First-principles data

Crystal	Space group	Method	Cell volume per atom [Å^3/atom]	experiment
AuNa2Sb	No. 63	r2SCAN+rVV10	25.1	volume = 25.62 Å³/atom (diffraction)
Cu2GaAlTe4	I-4	r2SCAN+rVV10	27.0	-
stannite SnBeCu2S4	-	hybrid DFT (HSE06)	18.5	-
BiY2O	No. 129	r2SCAN+rVV10	22.1	-
Sc6N5	No. 12	r2SCAN+rVV10	12.5	-
YSeF	No. 194	DFT (r2SCAN)	21.4	YSeF (Pnma): volume = 21.28 Å³/atom (diffraction)
Na7Ti16O32	Pm	DFT (r2SCAN)	10.6	-
Lu11Y12HfO26(O2)11	P1	DFT (r2SCAN)	12.5	-
GaSr4Sb	No. 31	r2SCAN+rVV10	36.2	-
MgCs2F4	No. 139	r2SCAN+rVV10	17.9	-
Ba3ZnB5O14P	No. 31	r2SCAN+rVV10	12.4	-
NbSn	P213	DFT (r2SCAN)	20.2	-
PbAl2S4	Cccm	DFT (r2SCAN)	23.4	-
Ce4Ge2Bi	I-42d	r2SCAN+rVV10	29.2	-
CaBe2Ge2-type Pd2SrSb2	-	DFT (r2SCAN)	23.5	-
Zn9Ni2Zr3	No. 71	DFT (r2SCAN)	15.2	-